Crystal & Symmetry & Case & observed & Functional & Remark & Result \\
\hline
delafossite YCuO2 & R-3m, #166 & temperature: 300 & - & hybrid DFT (HSE06) & - & lattice thermal conductivity along the most conductive direction at 300 K from the Boltzmann transport equation with HSE06 36.98 W/m-K; direction-averaged LTC in the isotopically pure limit at 300 K (phonon BTE at the HSE06 level) 28.04 W/m-K; 4ph share of the total scattering rate of heat-carrying phonons at 300 K (HSE06 phonon BTE) 9.3 %; Λ at κ_cum/κL = 0.5 (HSE06 phonon BTE, 300 K) 198.8 nm; lattice thermal conductivity κa at 300 K (Boltzmann transport, HSE06 hybrid functional) 22.82 W/m-K; κ_lat along the b axis at 300 K from the phonon Boltzmann equation in HSE06 22.82 W/m-K \\
Mg2 Nb2 O7 & C2/c, #15 & temperature: 300 & - & hybrid DFT (HSE06) & - & lattice thermal conductivity along the most conductive direction at 300 K from the Boltzmann transport equation with HSE06 6.94 W/m-K; direction-averaged LTC in the isotopically pure limit at 300 K (phonon BTE at the HSE06 level) 6.26 W/m-K; 4ph share of the total scattering rate of heat-carrying phonons at 300 K (HSE06 phonon BTE) 4.8 %; Λ at κ_cum/κL = 0.5 (HSE06 phonon BTE, 300 K) 25.7 nm; lattice thermal conductivity κa at 300 K (Boltzmann transport, HSE06 hybrid functional) 6.78 W/m-K; κ_lat along the b axis at 300 K from the phonon Boltzmann equation in HSE06 5.81 W/m-K \\
Mn1 S2 Zn1 & P-4m2, #115 & temperature: 300 & - & hybrid DFT (HSE06) & without scattering by spins & lattice thermal conductivity along the most conductive direction at 300 K from the Boltzmann transport equation with HSE06 24.53 W/m-K; direction-averaged LTC in the isotopically pure limit at 300 K (phonon BTE at the HSE06 level) 25.32 W/m-K; lattice thermal conductivity κa at 300 K (Boltzmann transport, HSE06 hybrid functional) 24.53 W/m-K; κ_lat along the b axis at 300 K from the phonon Boltzmann equation in HSE06 24.53 W/m-K; lattice thermal cond. κ_latt ∥ c (T = 300 K, HSE06, Boltzmann eq.) 23.85 W/m-K \\
chalcopyrite ZnGeN2 & - & temperature: 300 & - & hybrid DFT (HSE06) & - & lattice thermal conductivity along the most conductive direction at 300 K from the Boltzmann transport equation with HSE06 70.48 W/m-K; direction-averaged LTC in the isotopically pure limit at 300 K (phonon BTE at the HSE06 level) 71.62 W/m-K; 4ph share of the total scattering rate of heat-carrying phonons at 300 K (HSE06 phonon BTE) 3.4 %; Λ at κ_cum/κL = 0.5 (HSE06 phonon BTE, 300 K) 309.1 nm; lattice thermal conductivity κa at 300 K (Boltzmann transport, HSE06 hybrid functional) 62.81 W/m-K; κ_lat along the b axis at 300 K from the phonon Boltzmann equation in HSE06 62.81 W/m-K \\
3R-CuRhO2 & - & temperature: 300 & - & hybrid DFT (HSE06) & - & lattice thermal conductivity along the most conductive direction at 300 K from the Boltzmann transport equation with HSE06 117.38 W/m-K; direction-averaged LTC in the isotopically pure limit at 300 K (phonon BTE at the HSE06 level) 116.32 W/m-K; 4ph share of the total scattering rate of heat-carrying phonons at 300 K (HSE06 phonon BTE) 12.4 %; Λ at κ_cum/κL = 0.5 (HSE06 phonon BTE, 300 K) 149.6 nm; lattice thermal conductivity κa at 300 K (Boltzmann transport, HSE06 hybrid functional) 117.38 W/m-K; κ_lat along the b axis at 300 K from the phonon Boltzmann equation in HSE06 117.38 W/m-K \\
ordered LuI0.5Br2.5 & C2, #5 & temperature: 300 & - & hybrid DFT (HSE06) & - & lattice thermal conductivity along the most conductive direction at 300 K from the Boltzmann transport equation with HSE06 0.67 W/m-K; direction-averaged LTC in the isotopically pure limit at 300 K (phonon BTE at the HSE06 level) 0.61 W/m-K; 4ph share of the total scattering rate of heat-carrying phonons at 300 K (HSE06 phonon BTE) 23.8 %; Λ at κ_cum/κL = 0.5 (HSE06 phonon BTE, 300 K) 33.9 nm; lattice thermal conductivity κa at 300 K (Boltzmann transport, HSE06 hybrid functional) 0.62 W/m-K; κ_lat along the b axis at 300 K from the phonon Boltzmann equation in HSE06 0.58 W/m-K \\
zinc-blende GaSb & F-43m & temperature: 300 & thermal conductivity = 40 W/(m K) (300 K) & hybrid DFT (HSE06) & - & lattice thermal conductivity along the most conductive direction at 300 K from the Boltzmann transport equation with HSE06 39.16 W/m-K; direction-averaged LTC in the isotopically pure limit at 300 K (phonon BTE at the HSE06 level) 40.11 W/m-K; 4ph share of the total scattering rate of heat-carrying phonons at 300 K (HSE06 phonon BTE) 20.2 %; Λ at κ_cum/κL = 0.5 (HSE06 phonon BTE, 300 K) 670.6 nm; lattice thermal conductivity κa at 300 K (Boltzmann transport, HSE06 hybrid functional) 39.16 W/m-K; κ_lat along the b axis at 300 K from the phonon Boltzmann equation in HSE06 39.16 W/m-K \\
Mg2SeS & P-4m2 & temperature: 300 & - & hybrid DFT (HSE06) & - & lattice thermal conductivity along the most conductive direction at 300 K from the Boltzmann transport equation with HSE06 21.17 W/m-K; direction-averaged LTC in the isotopically pure limit at 300 K (phonon BTE at the HSE06 level) 20.94 W/m-K; 4ph share of the total scattering rate of heat-carrying phonons at 300 K (HSE06 phonon BTE) 10.5 %; Λ at κ_cum/κL = 0.5 (HSE06 phonon BTE, 300 K) 98.1 nm; lattice thermal conductivity κa at 300 K (Boltzmann transport, HSE06 hybrid functional) 21.17 W/m-K; κ_lat along the b axis at 300 K from the phonon Boltzmann equation in HSE06 21.17 W/m-K \\
Ba1 O6 Rh2 Sn1 & Cmcm, #63 & temperature: 300 & - & hybrid DFT (HSE06) & - & lattice thermal conductivity along the most conductive direction at 300 K from the Boltzmann transport equation with HSE06 17.52 W/m-K; direction-averaged LTC in the isotopically pure limit at 300 K (phonon BTE at the HSE06 level) 12.56 W/m-K; 4ph share of the total scattering rate of heat-carrying phonons at 300 K (HSE06 phonon BTE) 4.7 %; Λ at κ_cum/κL = 0.5 (HSE06 phonon BTE, 300 K) 25.9 nm; lattice thermal conductivity κa at 300 K (Boltzmann transport, HSE06 hybrid functional) 16.12 W/m-K; κ_lat along the b axis at 300 K from the phonon Boltzmann equation in HSE06 17.52 W/m-K \\
Cu1 K5 O4 & P-1, #2 & - & - & hybrid DFT (HSE06) & - & lattice thermal conductivity along the most conductive direction at 300 K from the Boltzmann transport equation with HSE06 1.32 W/m-K \\
ZnNi2SeO6 & R-3 & temperature: 300 & - & hybrid DFT (HSE06) & without scattering by spins & lattice thermal conductivity along the most conductive direction at 300 K from the Boltzmann transport equation with HSE06 6.75 W/m-K; direction-averaged LTC in the isotopically pure limit at 300 K (phonon BTE at the HSE06 level) 5.22 W/m-K; lattice thermal conductivity κa at 300 K (Boltzmann transport, HSE06 hybrid functional) 6.75 W/m-K; κ_lat along the b axis at 300 K from the phonon Boltzmann equation in HSE06 6.75 W/m-K; lattice thermal cond. κ_latt ∥ c (T = 300 K, HSE06, Boltzmann eq.) 1.92 W/m-K \\
Ba1 Fe3 Pt1 Sb12 & R-3, #148 & temperature: 300, grain: 50 & - & hybrid DFT (HSE06) & - & lattice thermal conductivity along the most conductive direction at 300 K from the Boltzmann transport equation with HSE06 8.38 W/m-K; direction-averaged LTC in the isotopically pure limit at 300 K (phonon BTE at the HSE06 level) 8.34 W/m-K; 4ph share of the total scattering rate of heat-carrying phonons at 300 K (HSE06 phonon BTE) 3.6 %; Λ at κ_cum/κL = 0.5 (HSE06 phonon BTE, 300 K) 115.3 nm; lattice thermal conductivity κa at 300 K (Boltzmann transport, HSE06 hybrid functional) 8.21 W/m-K; κ_lat along the b axis at 300 K from the phonon Boltzmann equation in HSE06 8.21 W/m-K \\
Al1 As2 Li1 Si7 & P3m1, #156 & temperature: 300 & - & hybrid DFT (HSE06) & - & lattice thermal conductivity along the most conductive direction at 300 K from the Boltzmann transport equation with HSE06 40.31 W/m-K; direction-averaged LTC in the isotopically pure limit at 300 K (phonon BTE at the HSE06 level) 29.05 W/m-K; 4ph share of the total scattering rate of heat-carrying phonons at 300 K (HSE06 phonon BTE) 8.8 %; Λ at κ_cum/κL = 0.5 (HSE06 phonon BTE, 300 K) 94.3 nm; lattice thermal conductivity κa at 300 K (Boltzmann transport, HSE06 hybrid functional) 40.31 W/m-K; κ_lat along the b axis at 300 K from the phonon Boltzmann equation in HSE06 40.31 W/m-K \\
cristobalite-type BAsO4 & - & temperature: 300 & - & hybrid DFT (HSE06) & - & lattice thermal conductivity along the most conductive direction at 300 K from the Boltzmann transport equation with HSE06 45.87 W/m-K; direction-averaged LTC in the isotopically pure limit at 300 K (phonon BTE at the HSE06 level) 42.58 W/m-K; 4ph share of the total scattering rate of heat-carrying phonons at 300 K (HSE06 phonon BTE) 12.8 %; Λ at κ_cum/κL = 0.5 (HSE06 phonon BTE, 300 K) 81.1 nm; lattice thermal conductivity κa at 300 K (Boltzmann transport, HSE06 hybrid functional) 45.87 W/m-K; κ_lat along the b axis at 300 K from the phonon Boltzmann equation in HSE06 45.87 W/m-K \\
Al2 O3 & Pnma, #62 & temperature: 300, grain: 20 & Al2 O3 (corundum, R-3c): thermal conductivity = 0.3 W/(cm K) (in the basal plane, 298 K) & hybrid DFT (HSE06) & - & lattice thermal conductivity along the most conductive direction at 300 K from the Boltzmann transport equation with HSE06 44.16 W/m-K; direction-averaged LTC in the isotopically pure limit at 300 K (phonon BTE at the HSE06 level) 31.64 W/m-K; 4ph share of the total scattering rate of heat-carrying phonons at 300 K (HSE06 phonon BTE) 3.0 %; Λ at κ_cum/κL = 0.5 (HSE06 phonon BTE, 300 K) 52.6 nm; lattice thermal conductivity κa at 300 K (Boltzmann transport, HSE06 hybrid functional) 28.66 W/m-K; κ_lat along the b axis at 300 K from the phonon Boltzmann equation in HSE06 44.16 W/m-K \\
As1 K1 Li1 Na1 & P-3m1, #164 & - & - & hybrid DFT (HSE06) & - & lattice thermal conductivity along the most conductive direction at 300 K from the Boltzmann transport equation with HSE06 1.85 W/m-K \\
Al3 O6 Sc1 & Cm, #8 & temperature: 300, grain: 20 & - & hybrid DFT (HSE06) & - & lattice thermal conductivity along the most conductive direction at 300 K from the Boltzmann transport equation with HSE06 23.25 W/m-K; direction-averaged LTC in the isotopically pure limit at 300 K (phonon BTE at the HSE06 level) 17.10 W/m-K; 4ph share of the total scattering rate of heat-carrying phonons at 300 K (HSE06 phonon BTE) 4.6 %; Λ at κ_cum/κL = 0.5 (HSE06 phonon BTE, 300 K) 46.8 nm; lattice thermal conductivity κa at 300 K (Boltzmann transport, HSE06 hybrid functional) 11.84 W/m-K; κ_lat along the b axis at 300 K from the phonon Boltzmann equation in HSE06 23.25 W/m-K \\
CuAu-ordered Ga0.5Al0.5N & - & temperature: 300 & - & hybrid DFT (HSE06) & - & lattice thermal conductivity along the most conductive direction at 300 K from the Boltzmann transport equation with HSE06 161.76 W/m-K; direction-averaged LTC in the isotopically pure limit at 300 K (phonon BTE at the HSE06 level) 158.58 W/m-K; 4ph share of the total scattering rate of heat-carrying phonons at 300 K (HSE06 phonon BTE) 2.1 %; Λ at κ_cum/κL = 0.5 (HSE06 phonon BTE, 300 K) 340.6 nm; lattice thermal conductivity κa at 300 K (Boltzmann transport, HSE06 hybrid functional) 161.76 W/m-K; κ_lat along the b axis at 300 K from the phonon Boltzmann equation in HSE06 161.76 W/m-K \\
Ge9Si & I-4 & temperature: 300 & - & hybrid DFT (HSE06) & - & lattice thermal conductivity along the most conductive direction at 300 K from the Boltzmann transport equation with HSE06 44.43 W/m-K; direction-averaged LTC in the isotopically pure limit at 300 K (phonon BTE at the HSE06 level) 48.75 W/m-K; 4ph share of the total scattering rate of heat-carrying phonons at 300 K (HSE06 phonon BTE) 6.2 %; Λ at κ_cum/κL = 0.5 (HSE06 phonon BTE, 300 K) 513.5 nm; lattice thermal conductivity κa at 300 K (Boltzmann transport, HSE06 hybrid functional) 44.43 W/m-K; κ_lat along the b axis at 300 K from the phonon Boltzmann equation in HSE06 44.43 W/m-K \\
Ga2 Ge1 N4 Zn1 & Cmc21, #36 & temperature: 300 & - & hybrid DFT (HSE06) & - & lattice thermal conductivity along the most conductive direction at 300 K from the Boltzmann transport equation with HSE06 104.15 W/m-K; direction-averaged LTC in the isotopically pure limit at 300 K (phonon BTE at the HSE06 level) 104.86 W/m-K; 4ph share of the total scattering rate of heat-carrying phonons at 300 K (HSE06 phonon BTE) 3.1 %; Λ at κ_cum/κL = 0.5 (HSE06 phonon BTE, 300 K) 552.1 nm; lattice thermal conductivity κa at 300 K (Boltzmann transport, HSE06 hybrid functional) 92.76 W/m-K; κ_lat along the b axis at 300 K from the phonon Boltzmann equation in HSE06 87.08 W/m-K \\
FeAlO3 & R3c & temperature: 300 & - & hybrid DFT (HSE06) & without scattering by spins & lattice thermal conductivity along the most conductive direction at 300 K from the Boltzmann transport equation with HSE06 17.88 W/m-K; direction-averaged LTC in the isotopically pure limit at 300 K (phonon BTE at the HSE06 level) 16.91 W/m-K; lattice thermal conductivity κa at 300 K (Boltzmann transport, HSE06 hybrid functional) 16.35 W/m-K; κ_lat along the b axis at 300 K from the phonon Boltzmann equation in HSE06 16.35 W/m-K; lattice thermal cond. κ_latt ∥ c (T = 300 K, HSE06, Boltzmann eq.) 17.88 W/m-K \\
Cu1 O4 Pb1 Si1 Tl1 & P21/c, #14 & temperature: 300 & - & hybrid DFT (HSE06) & - & lattice thermal conductivity along the most conductive direction at 300 K from the Boltzmann transport equation with HSE06 0.71 W/m-K; direction-averaged LTC in the isotopically pure limit at 300 K (phonon BTE at the HSE06 level) 0.50 W/m-K; 4ph share of the total scattering rate of heat-carrying phonons at 300 K (HSE06 phonon BTE) 28.2 %; Λ at κ_cum/κL = 0.5 (HSE06 phonon BTE, 300 K) 8.2 nm; lattice thermal conductivity κa at 300 K (Boltzmann transport, HSE06 hybrid functional) 0.57 W/m-K; κ_lat along the b axis at 300 K from the phonon Boltzmann equation in HSE06 0.49 W/m-K \\
GeSi & P-3m1 & temperature: 300 & - & hybrid DFT (HSE06) & - & lattice thermal conductivity along the most conductive direction at 300 K from the Boltzmann transport equation with HSE06 56.48 W/m-K; direction-averaged LTC in the isotopically pure limit at 300 K (phonon BTE at the HSE06 level) 49.52 W/m-K; 4ph share of the total scattering rate of heat-carrying phonons at 300 K (HSE06 phonon BTE) 6.1 %; Λ at κ_cum/κL = 0.5 (HSE06 phonon BTE, 300 K) 156.9 nm; lattice thermal conductivity κa at 300 K (Boltzmann transport, HSE06 hybrid functional) 56.48 W/m-K; κ_lat along the b axis at 300 K from the phonon Boltzmann equation in HSE06 56.48 W/m-K \\
β-Li2BeSiO4 & - & temperature: 300 & - & hybrid DFT (HSE06) & - & lattice thermal conductivity along the most conductive direction at 300 K from the Boltzmann transport equation with HSE06 26.22 W/m-K; direction-averaged LTC in the isotopically pure limit at 300 K (phonon BTE at the HSE06 level) 25.00 W/m-K; 4ph share of the total scattering rate of heat-carrying phonons at 300 K (HSE06 phonon BTE) 3.8 %; Λ at κ_cum/κL = 0.5 (HSE06 phonon BTE, 300 K) 74.6 nm; lattice thermal conductivity κa at 300 K (Boltzmann transport, HSE06 hybrid functional) 24.84 W/m-K; κ_lat along the b axis at 300 K from the phonon Boltzmann equation in HSE06 22.86 W/m-K \\